First-principles data

[r2SCAN] VCrP2 (P-6m2): magnetic moment per atom = 0.00 μB per atom
[r2SCAN] In3Pb (R-3m): average volume per atom = 27.7 Å3/atom
[r2SCAN] TaNbO4Br2 (Cm): CBM effective mass = 0.67 m₀
[r²SCAN+rVV10] CsNa2AsS4 (I-42m) (remark: without LO-TO splitting): highest optical phonon frequency at Γ = 408 cm-1
[r2SCAN] LuCuTeSe (P21/m): magnetic moment per atom = 0.00 μB per atom
[r²SCAN+rVV10] CdSiP2 (Pmc21): magnetic moment per atom = 0.00 μB per atom
[r²SCAN+rVV10] Cs3Sn2Sb2Br (I4cm): formation energy from the elements = -0.82 eV/atom
[r2SCAN] TiSnO4 (Cmm2): average volume per atom = 11.3 Å3/atom
[r2SCAN] Sr2Pd (Pnma): theoretical density = 4.77 g/cm^3, formation energy with respect to competing phases = 51 meV atom⁻¹, E_coh = 2.97 eV/atom, DOS at the Fermi level = 0.38 per eV per atom
[HSE06] Sr2AlSbO6 (Fm-3m): computed smallest direct gap = 4.13 eV
[r2SCAN] CeRuC2 (Cmcm): formation energy from the elements = -0.31 eV/atom
[the Bethe-Salpeter equation (on r²SCAN's bands)] ThO2 (P-3m1), gap: G0W0: Bethe-Salpeter binding energy Eb of the first singlet exciton = 1.067 eV, energy separation from S1 to the first bright excitonic state = 148 meV, first bright exciton's total oscillator strength = 3.00 per nm³, singlet–triplet energy gap ΔEST = 185.7 meV
[anisotropic Eliashberg theory in PBEsol] YRhH3 (Pm-3m): critical temperature within the anisotropic Migdal–Eliashberg formalism = 1.9 K
[r2SCAN] Sc2TcAg2 (P4/mmm): formation energy from the elements = -0.25 eV/atom
[PBEsol] BaGaAl3 (I4mm), wavelength: 250, thickness: 10: lowest of the three principal plasma energies = 2.57 eV, ωp,mid/ωp,max (principal values) = 1, R at 250 nm = 68 %, Q_LSP (−ε′/ε″) at 250 nm = 1.47, lightness in CIE L*a*b* colour space = 84, a* = -1
[r2SCAN] Ca2SnH2 (I4/mmm): theoretical density = 3.51 g/cm^3, formation energy with respect to competing phases = -2 meV atom⁻¹, E_coh = 3.12 eV/atom, DOS at the Fermi level = 0.11 per eV per atom
[RPBE] Heusler LuCu2In, compare: mixture: RPBE equilibrium volume = 18.36 Å3/atom, ΔEf (RPBE) = -0.280 eV/atom [lab value: volume 17.24 Å³/atom (diffraction)]
[r²SCAN+rVV10] Zn3PoBr4 (P1): Fröhlich polaron coupling constant αe of conduction-band electrons = 1.34, large-polaron binding energy Ep (electrons) = 26.7 meV, hole Fröhlich coupling constant α = 3.91, large hole polaron binding energy = 81.2 meV, ⟨ħω_LO⟩ = 20 meV, zero-frequency permittivity ε(0) used in polaron modelling = 7.6
[r2SCAN] LaP3O9 (P21/c): magnetic moment per atom = 0.00 μB per atom
[r2SCAN] BiF5 (I4/m): average volume per atom = 15.0 Å3/atom [lab value: volume 15.26 Å³/atom (diffraction)]
[a learned potential, quasi-harmonic to first order, on a structure that the potential relaxed and DFT didn't] Zr5Si3B (P63/mcm): MLIP-predicted CLTE at room temperature, averaged over the three axes = 7.2 ppm/°C, mean linear thermal expansion coefficient from 300 to 1000 K predicted by a machine-learning potential = 7.8 ppm/°C, average Grüneisen parameter at room temperature from a machine-learning potential = 1.50, thermal pressure coefficient αK_T at room temperature (MLIP) = 3.15 MPa/K, αa(300 K) from a machine-learned interatomic potential = 5.4 ppm/°C, linear thermal expansivity parallel to b at room temperature (machine-learned force field) = 5.4 ppm/°C
[r2SCAN] K3Nb3W2O15 (Cmm2): magnetic moment per atom = 0.00 μB per atom
[PBEsol with independent particles and HSE06's gap, at long wavelengths] YAgMgS3 (P3m1), gap: HSE06, wavelength: 589, thickness: 500: zero-frequency IPA refractive index n(0) = 2.42, Δn(ω→0) in the IPA = 0.012
[rev-vdW-DF2] Y2Br3 (C2/m): theoretical density = 4.73 g/cm^3, formation energy with respect to competing phases = -26 meV atom⁻¹
[an optimally tuned hybrid (PBE-based, with a spin-orbit correction)] Li2Mg2In3P5 (I-4m2): computed lowest direct band gap minus fundamental band gap from the optimally tuned hybrid = 0.00 eV
[r²SCAN+U] WO3 (R3c): polar well depth = 24.2 meV atom⁻¹, polarisation reversal barrier = 24.2 meV atom⁻¹
[PBEsol] SrTl2In2 (I4/mmm): average volume per atom = 30.1 Å3/atom
[r2SCAN] HfZrO4 (I-4m2): formation energy from the elements = -3.73 eV/atom
[r2SCAN] Tl3SbS3 (R3m): electronic part of the relative permittivity (εel) = 10.38
[r²SCAN+rVV10] KNa5H5F (C2/m): magnetic moment per atom = 0.00 μB per atom
[r²SCAN+rVV10] LiScCdP2 (P3m1): average volume per atom = 18.4 Å3/atom
[PBE] Ta2CoSi2 (P4/mbm), element: Ta: electric field gradient Vzz at the Ta site = -17.09 10²¹ V/m², EFG asymmetry parameter η at Ta = 0.40, nuclear quadrupole coupling constant of tantalum-181 = 1309.8 MHz, max. ν_NQR(¹⁸¹Ta) = 276 MHz